Calculated properties

In experiments on MnPd (P4/mmm), the volume is 14.84 Å³/atom (diffraction). L10 MnPd [P4/mmm, No. 123] was studied in r2SCAN, where its volume equals 14.7 Å³/atom. Experimentally, CrO2 (P42/mnm) has a bulk modulus of 235 GPa (powder, high-pressure X-ray diffraction). Within r2SCAN, CrO2 [I4/m] is found to have a bulk modulus of 134 GPa. Within r2SCAN, monoclinic Ru2Ta3 [C2/m, No. 12] is found to have a net moment of 0.00 μB/atom. orthorhombic Nb2O6Pb [Pbcn, No. 60] (start: r²SCAN, carriers: holes) was studied in G₀W₀@r2SCAN, with spin-orbit coupling where it matters, at 300 K, where its density-of-states mass of the holes by G0W0 equals 2.20 mₑ. V2SiO5 [Fddd] was studied in r2SCAN+U, where its energy of formation equals -2.75 eV/atom. a cubic FOY(331) slab [F-43m, No. 216] was studied in r2SCAN, where its surface energy equals 1.06 J/m2. orthorhombic BaMn2OTe2 [Imm2, No. 44] was studied in HSE06, where its calculated band gap equals 2.61 eV. trigonal AsInSe6Si2 [P-31c, No. 163] was studied in r2SCAN+rVV10, where its density equals 4.89 g/cm³ and its cohesive energy equals 3.60 eV/atom.